Relaxed structures from a DFT study of interstitial As in LaAlO3 (R-3c)

They can include metastable forms and reference structures, such as a clean host or a free molecule. Learned potentials proposed many of the starting structures, and made any amorphous part.

A periodic cell (Al40AsLa40O120, charge +2, atomic moments summing to 0.8 μB), relaxed in r2SCAN:
201
Lattice="-2.6844 -4.6495 13.1107 8.0532 7.7492 8.7405 -13.4219 1.5498 4.3702" pbc="T T T"
O -2.816 0.037 3.204
La -0.059 0.01 3.26
O -1.353 2.285 3.272
O 1.312 2.482 3.357
Al -8.028 1.534 4.286
Al -2.692 1.548 4.366
O -1.356 0.638 5.383
O -9.508 0.81 5.353
O -4.04 0.809 5.435
O -6.75 0.656 5.469
O 1.328 0.82 5.467
La -5.343 3.089 5.474
O -2.562 3.051 5.537
La -0.028 3.114 5.479
O 2.835 3.054 5.535
Al -5.268 -0.056 6.512
Al 0.012 -0.005 6.544
Al 2.677 4.64 6.556
As -9.298 2.235 6.67
O -10.942 1.623 7.537
O -1.291 -0.844 7.628
O -5.268 1.574 7.612
La -2.666 1.55 7.647
O -0.132 1.587 7.587
O 1.36 3.816 7.625
O -9.459 3.937 7.623
O -3.995 3.862 7.643
La 5.343 6.176 7.643
O -6.583 -0.935 7.683
O -3.942 -0.678 7.68
O -9.321 -0.61 7.708
O -6.709 3.938 7.729
O -1.319 4.006 7.717
O 4.046 4.007 7.719
La -7.463 1.195 8.133
Al -2.654 -1.573 8.704
Al 0.008 3.107 8.737
Al 7.982 7.702 8.711
Al -10.798 3.146 8.806
Al -5.271 3.156 8.778
O -1.376 -2.468 9.742
O -9.372 2.174 9.733
O 1.336 2.205 9.749
O -4.059 -2.259 9.842
La -10.719 -0.01 9.841
La 0.007 0.018 9.805
O -3.988 2.227 9.786
La 2.68 4.642 9.833
La -2.653 4.665 9.842
O -1.378 6.848 9.782
O 3.967 6.816 9.786
O 1.297 7.05 9.835
O 6.639 7.029 9.814
La -5.197 -0.068 9.936
O -13.26 -0.04 9.874
O -2.559 -0.042 9.887
O -1.335 2.384 9.852
La -8.038 4.636 9.851
O -5.199 4.632 9.886
O 0.144 4.622 9.882
O -7.854 -0.126 10.004
O -6.627 2.381 9.968
Al -2.653 1.587 10.933
Al 2.681 1.56 10.925
Al -5.373 6.198 10.92
Al 0.006 6.206 10.925
Al 5.36 6.187 10.912
Al -8.057 1.551 11.038
O -0.183 -1.477 11.909
O -5.544 7.777 11.942
O -10.881 -1.513 11.955
O -5.506 -1.51 11.958
La -2.773 -1.517 11.962
O -9.378 0.705 12.014
O -4.009 0.712 11.995
O 1.347 0.732 11.966
La -10.753 3.106 12.046
O -8.227 3.138 11.982
La 0.004 3.131 12.017
O 2.528 3.136 11.975
O -2.821 3.15 11.982
O -6.686 5.335 11.995
O 4.073 5.343 12.008
O -1.306 5.369 12.012
La -2.706 7.745 11.979
La 2.703 7.739 11.997
O -0.132 7.78 11.97
O -4.014 -3.738 12.06
La -8.056 -1.572 12.052
O -12.04 0.92 12.069
O -1.33 0.936 12.087
La -5.349 3.107 12.052
O -3.997 5.576 12.086
O 1.381 5.564 12.072
O -6.698 0.924 12.158
Al -10.741 0.001 13.104
Al 0.004 0.081 13.079
Al -8.058 4.642 13.118
Al 2.692 4.647 13.105
Al -2.678 4.658 13.117
Al -5.389 0.013 13.151
O -9.434 -0.919 14.148
O -4.071 -0.9 14.13
O -6.735 3.731 14.138
O -1.365 3.747 14.142
O 3.996 3.728 14.142
O -4.109 8.363 14.128
La -5.382 -3.103 14.199
O -2.667 -3.132 14.242
O -12.12 -0.687 14.186
O -6.743 -0.718 14.239
O -1.405 -0.688 14.193
O 0.142 1.537 14.242
La -8.061 1.553 14.242
La -2.692 1.573 14.208
La 2.687 1.569 14.197
O -9.415 3.942 14.237
O -4.051 3.946 14.225
O 1.316 3.958 14.224
O -7.903 6.153 14.248
La -5.397 6.177 14.192
La 0.018 6.187 14.213
O 2.845 6.155 14.231
La 5.397 6.18 14.187
O -7.911 -3.141 14.261
O -10.592 1.518 14.253
O -5.201 1.519 14.274
O -2.525 6.153 14.258
Al -13.417 -1.551 15.205
Al -8.06 -1.554 15.309
Al -2.756 -1.512 15.326
Al -5.374 3.102 15.305
Al -0.003 3.103 15.294
Al -2.742 7.664 15.274
O -14.783 -2.386 16.33
O -8.222 0.032 16.35
O -2.863 0.06 16.325
O -5.528 4.691 16.332
O -0.158 4.67 16.338
O 5.229 4.658 16.336
O -9.359 -2.4 16.387
O -12.059 -2.177 16.392
La -10.754 0.018 16.361
La -5.395 0.009 16.402
La -0.024 0.025 16.379
O -6.698 2.252 16.368
O -1.326 2.254 16.365
O 1.365 2.446 16.447
La -8.057 4.643 16.389
La -2.694 4.621 16.394
La 2.704 4.608 16.384
O -3.979 6.901 16.39
O -6.666 7.123 16.432
O -6.702 -2.187 16.472
O -9.391 2.452 16.469
O -4.01 2.479 16.473
Al -8.058 1.548 17.488
Al -2.695 1.548 17.483
Al 2.684 1.532 17.479
Al -0.004 6.09 17.514
Al -5.364 6.196 17.473
La -13.805 -1.298 18.226
O -6.734 0.634 18.506
O -1.369 0.624 18.492
O -12.106 0.691 18.468
O 1.301 5.212 18.525
O -4.063 5.269 18.509
O -10.638 -1.539 18.56
O -9.402 0.835 18.611
O -4.052 0.826 18.59
O 1.309 0.825 18.582
O -2.529 3.05 18.628
O 2.843 3.039 18.616
O -7.899 3.062 18.615
La -5.368 3.094 18.574
La -0.006 3.057 18.583
O -6.744 5.501 18.574
O -1.39 5.481 18.576
Al -5.366 0.009 19.673
Al -10.716 0.083 19.652
Al -8.047 4.64 19.655
Al -2.683 4.639 19.661
Al 2.665 4.603 19.664
O -10.885 1.583 20.709
O -5.502 1.595 20.706
O -0.156 1.581 20.701
O -9.364 3.792 20.739
O -3.984 3.803 20.747
La -5.36 6.194 20.724
La -2.688 1.548 20.762
La -8.032 1.564 20.763
O 1.378 3.786 20.768
O -6.675 4 20.797
O -1.306 4.014 20.816
Al -5.366 3.103 21.837
Al -0.007 3.089 21.854
O -9.43 2.159 22.868
La -8.059 4.636 22.917
La -2.684 4.645 22.913
O -6.744 2.407 22.951
O -5.229 4.617 22.963

A periodic cell (Al40AsLa40O120, charge +4, atomic moments summing to 0.9 μB), relaxed in r2SCAN:
201
Lattice="-2.6844 -4.6495 13.1107 8.0532 7.7492 8.7405 -13.4219 1.5498 4.3702" pbc="T T T"
O -2.818 0.042 3.2
La -0.12 0.008 3.257
O -1.367 2.289 3.269
O 1.301 2.483 3.359
Al -8.041 1.529 4.263
Al -2.712 1.548 4.361
O -1.378 0.642 5.38
O -4.072 0.803 5.421
O 1.314 0.776 5.427
O -9.569 0.982 5.439
O -6.808 0.675 5.492
O -2.605 3.048 5.534
La -5.31 3.094 5.469
La -0.069 3.126 5.477
O 2.857 3.071 5.484
O -8.174 3.019 5.567
Al -5.286 -0.062 6.506
Al -0.012 -0.012 6.54
Al 2.662 4.647 6.552
As -9.295 2.182 6.73
O -10.878 1.702 7.427
O -9.531 3.792 7.473
O -1.316 -0.834 7.634
La -2.674 1.542 7.648
O -5.277 1.564 7.619
O -0.135 1.585 7.569
O 1.342 3.804 7.594
O -4.039 3.877 7.628
La 5.32 6.189 7.646
O -6.598 -0.925 7.693
O -3.96 -0.69 7.667
O -9.338 -0.562 7.683
O -6.778 3.897 7.723
O -1.347 3.992 7.71
O 4.019 4 7.717
La -7.438 1.182 8.154
Al -2.673 -1.579 8.701
Al -0.005 3.105 8.724
Al 7.971 7.71 8.713
Al -10.842 3.159 8.828
Al -5.288 3.159 8.777
O -1.394 -2.463 9.742
O -9.383 2.181 9.677
O 1.327 2.212 9.739
O -4.074 -2.271 9.836
La -0.021 0.019 9.796
O -3.994 2.244 9.778
O -1.342 2.372 9.844
La 2.66 4.644 9.828
La -2.667 4.656 9.837
O 3.946 6.829 9.793
O -1.397 6.859 9.784
O 6.63 7.031 9.818
O -13.309 -0.053 9.885
La -5.194 -0.079 9.948
La -10.748 -0.029 9.868
O -2.591 -0.042 9.884
O -5.242 4.635 9.876
O 0.126 4.628 9.858
La -8.034 4.655 9.886
O 1.269 7.067 9.856
O -7.866 -0.117 9.994
O -6.631 2.363 9.968
Al -2.669 1.589 10.929
Al 2.663 1.565 10.922
Al -5.395 6.2 10.917
Al -0.021 6.205 10.923
Al 5.339 6.187 10.91
Al -8.074 1.552 11.033
O -0.205 -1.482 11.914
La -2.755 7.727 11.94
O -5.549 7.782 11.942
O -10.897 -1.512 11.952
O -5.512 -1.507 11.953
La -2.796 -1.518 11.963
O -9.405 0.714 11.996
O -4.033 0.727 11.995
O 1.322 0.736 11.958
O -8.244 3.142 11.964
O -2.833 3.147 11.98
La -0.018 3.126 12.001
O 2.518 3.135 11.971
O -6.716 5.351 11.989
O -1.33 5.356 11.988
O 4.047 5.36 12.009
La 2.699 7.729 11.99
O -0.194 7.773 12.017
O -4.033 -3.741 12.063
La -8.066 -1.569 12.053
O -12.061 0.915 12.062
O -1.354 0.929 12.084
La -10.773 3.106 12.059
La -5.357 3.106 12.053
O -4.025 5.567 12.083
O 1.354 5.559 12.068
O -6.722 0.921 12.158
Al -10.762 0.003 13.097
Al -5.406 0.014 13.147
Al -0.017 0.086 13.072
Al -8.082 4.644 13.115
Al 2.675 4.646 13.098
Al -2.689 4.66 13.107
O -9.455 -0.913 14.147
O -4.081 -0.893 14.127
O -6.742 3.747 14.124
O 3.979 3.734 14.139
O -1.375 3.763 14.138
O -4.115 8.366 14.13
La -5.407 -3.093 14.193
O -2.653 -3.124 14.236
O -12.138 -0.691 14.186
O -6.753 -0.734 14.225
O -1.408 -0.701 14.187
O -10.616 1.517 14.249
O 0.117 1.532 14.242
La -8.066 1.561 14.233
La -2.713 1.579 14.198
La 2.664 1.584 14.182
O -9.426 3.929 14.232
O 1.303 3.944 14.219
O -4.052 3.956 14.228
La 0.027 6.149 14.202
O -7.933 6.157 14.246
La -5.436 6.173 14.183
O -2.509 6.192 14.22
O 2.799 6.157 14.225
La 5.374 6.168 14.191
O -7.957 -3.138 14.281
O -5.23 1.524 14.275
Al -13.441 -1.55 15.201
Al -8.077 -1.543 15.308
Al -2.767 -1.512 15.32
Al -5.389 3.115 15.302
Al -0.023 3.106 15.29
Al -2.786 7.634 15.267
O -14.793 -2.372 16.342
La -10.759 0.052 16.311
O -8.208 0.052 16.321
O -2.864 0.064 16.318
O 5.219 4.647 16.333
O -5.525 4.711 16.315
O -0.173 4.683 16.33
O -9.389 -2.334 16.448
O -12.077 -2.169 16.404
La -5.407 0.02 16.389
La -0.08 0.071 16.386
O -6.723 2.288 16.372
O -1.351 2.267 16.362
O 1.333 2.434 16.447
La -8.075 4.642 16.388
La -2.718 4.606 16.399
La 2.687 4.603 16.39
O -3.996 6.95 16.412
O -6.69 7.12 16.432
O -6.722 -2.188 16.467
O -9.423 2.438 16.472
O -4.037 2.477 16.474
Al -8.077 1.543 17.479
Al 2.654 1.531 17.484
Al -2.72 1.553 17.484
Al -0.021 6.093 17.513
Al -5.388 6.196 17.474
La -13.799 -1.279 18.21
O -6.745 0.644 18.494
O -1.382 0.633 18.485
O -12.114 0.68 18.456
O 1.278 5.217 18.53
O -4.08 5.277 18.505
O -9.424 0.743 18.58
O -4.063 0.812 18.587
O 1.293 0.842 18.6
O -7.957 3.034 18.628
O 2.816 3.044 18.618
La -5.397 3.097 18.57
O -2.556 3.056 18.624
La -0.025 3.062 18.593
O -6.766 5.467 18.563
O -1.414 5.491 18.563
Al -5.386 0.012 19.67
Al -10.732 0.1 19.65
Al -8.077 4.626 19.652
Al -2.705 4.64 19.656
Al 2.646 4.605 19.666
O -10.949 1.537 20.734
O -5.515 1.593 20.703
O -0.182 1.58 20.717
O -9.408 3.78 20.731
O -4.009 3.815 20.748
La -5.393 6.188 20.723
La -2.709 1.549 20.761
La -8.041 1.569 20.766
O 1.352 3.801 20.779
O -6.711 3.979 20.799
O -1.328 4.016 20.813
Al -5.385 3.102 21.832
Al -0.034 3.094 21.861
O -9.443 2.171 22.861
La -8.086 4.639 22.918
La -2.708 4.647 22.89
O -6.755 2.396 22.954
O -5.257 4.616 22.967

A periodic cell (Al16AsLa16O48, charge -1), relaxed in r2SCAN with forces of up to 0.26 eV/Å left:
81
Lattice="-5.3688 3.0997 8.7405 -5.3688 -3.0997 -8.7405 0 -6.1993 8.7405" pbc="T T T"
La -5.384 -3.185 -5.36
Al -2.728 -1.571 -4.412
O -6.669 -2.372 -3.33
O -3.961 -2.396 -3.253
O -5.317 -4.687 -3.239
Al -5.341 -3.094 -2.186
La -5.398 -6.095 -1.176
O -5.397 -1.505 -1.173
O -6.715 -3.872 -1.119
La -7.982 -1.7 -1.063
La -2.655 -1.559 -1.07
O -4.078 -3.839 -1
Al -8.026 -4.682 0.003
O -4.564 -7.797 0.063
Al -0.211 -0.028 0.27
O -6.646 -5.505 0.995
O -9.429 -0.853 1.033
O -6.695 -0.794 1.043
O -4 -0.844 1.011
O -3.954 -5.544 1.116
O -7.974 -3.155 1.13
La -5.338 -3.135 1.085
O -2.703 -3.225 1.197
O -1.367 -1.038 1.175
O -5.933 -8.024 1.712
Al -5.42 -6.255 2.224
Al -2.712 -1.587 2.22
Al -8.088 -1.536 2.151
O -5.311 -4.536 3.121
O -9.52 -2.253 3.149
La -2.716 -4.682 3.23
La -8.035 -4.622 3.244
O -4.099 -2.206 3.247
O -8.089 0.041 3.191
O -6.759 -2.249 3.33
La -5.358 -0.019 3.252
O -2.732 0.06 3.253
O -4.113 -6.953 3.378
O -1.466 -2.358 3.45
O -6.808 -6.666 3.458
Al -10.696 -3.125 4.345
Al -5.302 -3.072 4.316
Al -8.055 -7.698 4.41
O -9.088 -3.697 5.157
O -3.86 -3.889 5.319
O -6.654 0.722 5.307
O -6.474 -3.914 5.371
La -8.013 -1.494 5.424
La -2.693 -1.548 5.446
O -2.639 -6.27 5.51
O -7.968 -6.21 5.548
La -5.352 -6.202 5.474
O -1.158 -4.001 5.548
O -5.288 -1.578 5.52
O -3.986 0.759 5.525
Al -7.776 -4.435 6.388
Al -2.63 -4.674 6.574
Al -5.379 0.011 6.573
As -9.331 -5.573 7.346
O -7.959 -2.96 7.471
O -2.697 -3.038 7.546
O -4 -5.379 7.626
O -6.49 -5.212 7.63
La -5.283 -3.076 7.63
O -6.774 -0.739 7.597
O -4.044 -0.739 7.735
O -5.599 1.472 7.687
O -1.479 -5.453 7.863
Al -5.321 -6.189 8.697
Al -8.041 -1.583 8.717
O -6.616 -2.377 9.702
La -7.889 -4.67 9.797
O -3.957 -2.386 9.842
La -5.377 0 9.796
O -5.304 -4.719 9.926
La -2.756 -4.646 9.871
Al -5.355 -3.089 10.896
O -6.81 -3.817 11.93
O -5.406 -1.529 11.943
O -4.104 -3.853 12.098
La -5.525 -3.216 14.02

A periodic cell (Al40AsLa40O120, charge -1), relaxed in r2SCAN:
201
Lattice="-2.6844 -4.6495 13.1107 8.0532 7.7492 8.7405 -13.4219 1.5498 4.3702" pbc="T T T"
O -2.832 0.026 3.213
O -1.384 2.217 3.226
La -5.365 0.014 3.272
La 0.006 -0.001 3.284
O 1.34 2.387 3.382
Al -2.694 1.524 4.373
Al -8.041 1.573 4.373
O -1.316 0.64 5.361
O -6.675 0.683 5.355
La -2.656 -1.538 5.461
O -9.37 0.805 5.493
O -4 0.772 5.486
O 2.821 3.043 5.524
La -5.354 3.094 5.453
La -0.035 3.103 5.453
O -7.902 3.041 5.551
O -2.619 2.989 5.569
Al -5.344 0.025 6.549
Al -10.733 0.024 6.552
Al 0.014 -0.001 6.565
Al -2.721 4.628 6.598
Al 2.666 4.655 6.558
O -5.458 1.637 7.547
O -1.352 -0.76 7.632
O -6.694 -0.709 7.642
La -2.669 1.544 7.642
O -10.852 1.593 7.576
O -0.114 1.595 7.576
O -9.349 3.796 7.648
O -9.407 -0.659 7.74
La -8.031 1.547 7.65
O 1.372 3.825 7.675
O -4.039 3.897 7.66
O -6.695 4.005 7.749
O 4.044 3.999 7.715
La 5.383 6.194 7.659
O -4.023 -0.643 7.76
O -1.369 3.951 7.788
Al -5.353 3.1 8.737
Al -2.658 -1.533 8.751
Al -10.728 3.04 8.764
Al 0.011 3.069 8.751
O -9.374 2.186 9.747
O -3.995 2.209 9.718
O 1.371 2.176 9.732
O -1.307 6.902 9.729
O 4.057 6.862 9.731
O -1.315 -2.423 9.754
La -10.719 -0.04 9.846
La -5.37 0.001 9.83
La 0.014 -0.006 9.85
O -6.688 2.31 9.838
La 2.704 4.646 9.821
La -2.682 4.663 9.84
O -3.98 -2.323 9.865
O -13.291 -0.06 9.922
O -7.941 -0.076 9.922
O -2.553 -0.056 9.914
O -12.046 2.312 9.876
O -1.302 2.309 9.872
La -8.02 4.643 9.851
O -5.264 4.572 9.941
O 0.133 4.579 9.927
O -4.018 6.945 9.857
O 1.371 6.966 9.854
O 6.735 6.975 9.862
Al -5.338 -3.086 10.943
Al -8.05 1.54 10.928
Al -2.675 1.546 10.894
Al -5.367 6.197 10.937
Al 0.002 6.217 10.924
Al 5.376 6.198 10.928
O -5.497 -1.491 11.924
O -10.782 -1.437 11.903
O -4.085 0.764 11.944
O -2.803 3.142 11.94
O -8.134 3.172 11.917
O 2.602 3.161 11.903
O -1.434 5.501 11.885
O -5.469 7.823 11.941
O -0.112 7.827 11.946
La -8.092 -1.579 11.998
La -2.666 -1.568 12.017
La -13.408 -1.523 12.037
O -0.116 -1.489 11.965
O 1.349 0.717 11.959
O -9.396 0.804 12.015
La -10.731 3.09 12.018
La -5.382 3.11 12.01
La 0.031 3.092 11.991
O -6.718 5.439 12.012
O 4.028 5.411 11.966
La -2.689 7.746 12.031
O -4.038 -3.739 12.149
O -12.09 0.892 12.14
O -6.736 0.89 12.111
O -1.372 0.864 12.11
O -4.072 5.514 12.144
O 1.337 5.573 12.098
Al -2.684 -4.631 13.128
Al -10.719 0.004 13.113
Al -5.42 -0.03 13.088
Al 0.014 0.021 13.129
Al -8.037 4.65 13.106
Al -2.64 4.666 13.08
Al 2.751 4.69 13.067
O -1.097 3.997 13.902
La -2.86 1.451 14.034
O -9.379 -0.898 14.103
O -4.022 -0.888 14.079
O -6.655 3.771 14.09
O 4.1 3.78 14.102
O 1.524 3.976 14.137
O -4.011 8.432 14.113
La -10.754 -3.091 14.218
La -5.378 -3.103 14.218
O -12.062 -0.804 14.221
O -6.709 -0.793 14.21
La -8.044 1.543 14.205
O 0.279 1.578 14.154
La 2.736 1.565 14.216
O -9.359 3.864 14.197
La -5.368 6.204 14.202
O -2.574 6.194 14.235
La 0.021 6.262 14.165
O -7.946 -3.166 14.284
O -2.56 -3.14 14.299
O -1.334 -0.723 14.273
O -10.596 1.478 14.284
O -5.296 1.486 14.266
O -3.928 3.835 14.258
O -7.924 6.139 14.282
O 2.861 6.188 14.259
Al 0.28 3.335 15.13
Al -8.059 -1.551 15.29
Al -2.707 -1.556 15.324
Al -13.427 -1.546 15.328
Al -10.722 3.088 15.289
Al -5.362 3.088 15.327
As -1.218 2.095 16.093
O 0.018 4.816 16.226
O -8.175 0.061 16.297
O -5.473 4.723 16.287
O 5.293 4.727 16.313
La -2.705 4.753 16.313
O -14.793 -2.267 16.426
O -9.404 -2.313 16.376
La 0.119 -0.247 16.436
O -2.994 -0.105 16.448
La -10.735 0.011 16.395
La -5.379 -0.011 16.421
O -6.775 2.347 16.357
O 1.634 2.614 16.369
La -8.039 4.64 16.386
La 2.772 4.72 16.379
O -4.043 6.983 16.36
O -12.087 -2.183 16.512
O -6.735 -2.226 16.481
O -9.408 2.444 16.478
O -6.72 7.091 16.497
O -4.157 2.369 16.584
Al -8.068 1.548 17.478
Al 2.746 1.572 17.46
O -1.823 3.009 17.522
Al -5.357 6.198 17.49
Al 0.02 6.196 17.47
Al -2.913 1.533 17.754
O -12.082 0.628 18.513
O -6.746 0.655 18.504
O 1.321 0.81 18.522
O -3.997 5.313 18.478
O 1.402 5.314 18.463
La -13.431 -1.56 18.569
O -4.135 0.597 18.618
O -1.458 0.624 18.604
O -9.403 0.775 18.564
La -5.44 3.119 18.617
La 0.19 3.104 18.587
O -6.676 5.417 18.591
O -1.318 5.39 18.595
O -7.979 3.039 18.666
O 2.848 3.029 18.704
O -3.213 2.86 19.196
Al -10.696 -0.019 19.658
Al -2.745 4.617 19.726
Al -8.023 4.659 19.68
O -10.81 1.599 20.677
O -5.471 1.63 20.712
O -0.063 1.595 20.694
La -8.038 1.558 20.771
O -9.268 3.844 20.812
O 1.339 3.888 20.753
La -2.67 1.475 20.866
O -6.691 4.009 20.866
O -1.364 3.97 20.851
O -4.094 4.185 21.005
Al -0.001 3.096 21.849
Al -5.364 3.14 21.892
O -9.398 2.18 22.874
La -8.02 4.655 22.953
O -5.362 4.563 23.165

A periodic cell (Al16AsLa16O48, charge +3), relaxed in r2SCAN with forces of up to 0.34 eV/Å left:
81
Lattice="-5.3688 3.0997 8.7405 -5.3688 -3.0997 -8.7405 0 -6.1993 8.7405" pbc="T T T"
La -5.34 -3.107 -5.476
O -4.107 -2.219 -3.381
O -5.331 -4.619 -3.279
O -6.8 -2.342 -3.164
Al -5.391 -3.097 -2.273
La -2.365 -1.282 -1.377
O -3.82 -3.671 -1.192
La -5.38 -6.186 -1.082
La -8.08 -1.562 -1.086
O -5.166 -1.553 -1.103
O -6.578 -3.917 -0.969
As -4.25 -2.536 0.207
O -2.557 -2.925 0.835
O -3.924 -0.829 0.939
O -5.247 -7.666 0.985
O -4.142 -5.188 1.084
O -8.24 -3.092 1.078
O -6.685 -0.825 1.099
O -9.404 -0.741 1.118
O -1.327 -0.608 1.142
O -6.894 -5.595 1.194
La -6.054 -3.494 1.653
Al -5.35 -6.292 2.203
Al -8.136 -1.493 2.213
Al -2.626 -1.501 2.224
O -4.056 -2.461 3.139
O -3.91 -6.913 3.165
O -1.341 -2.336 3.216
O -6.604 -7.196 3.28
La -2.71 -4.649 3.278
O -9.433 -2.338 3.283
O -2.812 -0.058 3.332
O -8.083 0.003 3.276
La -5.388 -0.005 3.296
La -8.252 -4.72 3.419
O -6.82 -2.282 3.434
O -5.493 -4.793 3.472
Al -0.026 -3.076 4.375
Al -2.676 1.53 4.369
Al -5.357 -3.088 4.468
O -7.969 -6.14 5.375
O -2.602 -6.141 5.378
La -8.035 -1.554 5.446
O -5.241 -1.486 5.37
La -5.365 -6.195 5.452
O -9.421 -3.891 5.484
O -4.026 -3.854 5.468
O -1.372 -3.77 5.452
La -2.682 -1.55 5.459
O -6.751 0.726 5.481
O -4.094 0.932 5.456
O -6.713 -3.751 5.588
Al -2.67 -4.576 6.519
Al -5.323 -0.03 6.535
Al -8.04 -4.651 6.581
O -3.914 -0.74 7.534
O -9.332 -5.553 7.597
O -6.672 -5.472 7.62
O -3.967 -5.43 7.609
O -1.248 -5.372 7.572
La -5.331 -3.124 7.634
O -6.578 -0.973 7.624
O -8.168 -3.152 7.728
O -2.691 -3.103 7.654
O -5.385 1.501 7.708
Al -5.369 -6.143 8.719
Al -7.973 -1.637 8.72
Al -2.762 -1.592 8.69
Al -10.68 -6.161 8.754
La -8.04 -4.676 9.832
O -5.321 -4.673 9.814
La -2.673 -4.635 9.834
O -4.163 -2.268 9.753
La -5.352 -0.005 9.829
O -6.814 -2.347 9.93
Al -5.388 -3.118 10.908
O -3.938 -3.825 11.945
O -6.614 -3.982 12.028
O -5.391 -1.581 12.056
Al -8.051 -4.643 13.043
La -5.301 -3.061 14.144

A periodic cell (Al40AsLa40O120, charge +3), relaxed in r2SCAN:
201
Lattice="-2.6844 -4.6495 13.1107 8.0532 7.7492 8.7405 -13.4219 1.5498 4.3702" pbc="T T T"
La -5.41 -0.006 3.328
O -2.865 -0.022 3.289
La 0.044 0.009 3.294
O -1.252 2.168 3.266
O 1.439 2.434 3.278
Al -8.049 1.547 4.384
Al -2.693 1.548 4.362
O -2.56 3.126 5.409
La -0.027 3.084 5.444
La -2.669 -1.544 5.5
O -6.772 0.656 5.464
O -1.428 0.673 5.472
O -9.448 0.878 5.48
O -4.106 0.92 5.467
O 1.263 0.905 5.466
O -7.933 3.101 5.459
La -5.365 3.099 5.467
O 2.829 3.1 5.504
Al -0.006 -0.005 6.549
Al -2.684 4.642 6.549
Al 2.668 4.642 6.476
Al -10.734 0.007 6.576
Al -5.373 0.004 6.56
O -6.656 -0.907 7.626
O -1.276 -0.899 7.642
O -3.956 -0.674 7.631
La -2.711 1.532 7.633
O -0.112 1.525 7.648
O -3.934 3.721 7.65
O -1.251 3.944 7.56
O -6.62 3.979 7.62
O 4.253 4.129 7.567
O -9.346 -0.68 7.664
O -10.854 1.543 7.677
La -8.055 1.543 7.66
O -5.505 1.529 7.678
O -9.296 3.747 7.689
O 2.815 6.191 7.664
O 1.466 3.781 7.762
Al -2.687 -1.538 8.746
Al -0.108 3.038 8.694
Al -5.369 3.099 8.735
Al -8.058 -1.539 8.752
Al -10.725 3.096 8.764
As 3.798 5.224 8.971
O 4.136 6.905 9.667
O -4.086 -2.183 9.835
O -13.319 0.022 9.798
La -10.735 -0.005 9.842
O -7.915 0.023 9.816
La -5.378 0.014 9.828
O -2.582 0.002 9.824
La -0.031 -0.049 9.846
O -1.49 2.408 9.783
O -6.805 2.476 9.833
La -8.003 4.645 9.782
La -2.702 4.645 9.836
O -5.248 4.677 9.783
O -0.168 4.654 9.831
O 1.337 6.978 9.848
O -1.399 -2.402 9.855
O 1.158 2.117 9.919
O -9.486 2.207 9.873
O -4.139 2.228 9.882
O -1.41 6.942 9.872
O 6.717 7.149 9.886
La 1.978 4.223 10.408
Al -5.365 -3.014 10.906
Al -2.712 1.53 10.911
Al -8.065 1.556 10.927
Al -5.329 6.173 10.915
Al -0.102 6.26 10.977
Al 5.439 6.255 10.981
O 4.02 5.276 11.921
O -3.935 -3.771 11.99
La -13.397 -1.541 12.004
La -8.047 -1.529 12.007
O -5.464 -1.528 12.033
La -2.674 -1.531 12.025
O 1.441 0.544 12.037
O -9.318 0.628 12.021
O -3.948 0.669 12.043
O -12.007 0.854 11.997
O -6.644 0.896 12.002
O -1.27 0.853 11.998
La -10.773 3.064 12.038
O -8.226 3.101 12.04
La -5.339 3.079 12.008
O -6.583 5.244 12.015
O -3.948 5.515 11.993
O -5.421 7.739 12.048
La -2.697 7.766 12.031
O -0.12 7.773 12.022
O -10.855 -1.595 12.071
O -0.147 -1.585 12.069
O -2.772 3.08 12.05
O -1.322 5.35 12.076
La -0.226 3.005 12.201
O 2.514 2.956 12.222
O 1.286 5.538 12.17
Al -10.727 -0.018 13.12
Al -5.37 0.016 13.11
Al 0.01 -0.038 13.127
Al -7.981 4.567 13.095
Al -2.716 4.668 13.133
Al 2.684 4.659 13.24
O -7.923 6.349 14.002
La -10.753 -3.093 14.215
O -7.915 -3.135 14.22
La -5.332 -3.042 14.211
O -2.521 -3.042 14.168
O -9.452 -0.898 14.228
O -4.097 -0.848 14.248
O -6.782 -0.669 14.187
O -12.135 -0.647 14.229
O -1.417 -0.611 14.232
La -8.037 1.507 14.217
La 2.692 1.521 14.23
O -10.586 1.553 14.166
O -5.279 1.579 14.184
O 0.13 1.573 14.176
O -1.435 3.76 14.249
O 3.979 3.807 14.238
O -4.128 4.004 14.194
O -9.522 4.076 14.208
La -5.305 6.217 14.203
O -2.609 6.207 14.224
La -0.039 6.206 14.248
O 2.856 6.229 14.193
O -4.06 8.45 14.225
La -2.739 1.52 14.262
O -6.822 3.816 14.282
O 1.264 4.039 14.296
Al -8.041 -1.567 15.304
Al -13.411 -1.543 15.312
Al -2.664 -1.544 15.31
Al -10.728 2.971 15.338
Al -5.378 3.106 15.311
Al 0.004 3.102 15.341
O -9.286 2.402 16.341
O -6.674 7.017 16.346
O -14.681 -2.452 16.376
O -9.313 -2.449 16.403
O -12.004 -2.23 16.381
O -6.62 -2.227 16.354
La -10.715 -0.05 16.406
O -8.148 -0.023 16.407
La -5.375 0.001 16.407
La 0.014 -0.008 16.371
O -6.619 2.186 16.405
O -1.246 2.16 16.41
O -3.933 2.421 16.351
O 1.432 2.432 16.364
La -8.074 4.635 16.421
O -5.482 4.626 16.43
O 5.261 4.633 16.425
La -2.704 4.657 16.414
La 2.696 4.667 16.411
O -3.982 6.867 16.389
O -2.8 -0.029 16.455
O -0.166 4.623 16.454
Al 2.689 1.549 17.426
Al -16.044 -3.058 17.515
Al -8.044 1.541 17.482
Al -2.683 1.555 17.502
Al -5.374 6.195 17.485
O 1.257 0.912 18.507
O -7.935 3.129 18.529
O -2.553 3.133 18.536
La 0.005 3.137 18.538
O 2.839 3.15 18.516
La -13.397 -1.556 18.596
O -12.168 0.66 18.637
O -6.794 0.683 18.622
O -9.473 0.894 18.556
O -4.112 0.93 18.578
La -5.364 3.106 18.571
O -4.088 5.344 18.601
O 1.293 5.356 18.564
O -6.777 5.559 18.586
O -1.393 5.559 18.625
O -1.435 0.704 18.679
Al -10.725 -0.01 19.669
Al -2.681 4.64 19.674
Al -8.044 4.651 19.661
La 3.008 1.824 20.477
La -8.03 1.551 20.744
O -9.306 3.742 20.743
O -3.951 3.731 20.749
O 1.412 3.839 20.718
O -1.279 3.9 20.744
O -6.63 3.962 20.731
O -10.83 1.529 20.773
O -5.454 1.512 20.807
La -2.726 1.534 20.779
Al 0 3.18 21.833
Al -5.358 3.101 21.85
O -6.77 2.458 22.941
La -7.942 4.704 22.869
O -5.254 4.69 22.905
O -9.442 2.248 22.955
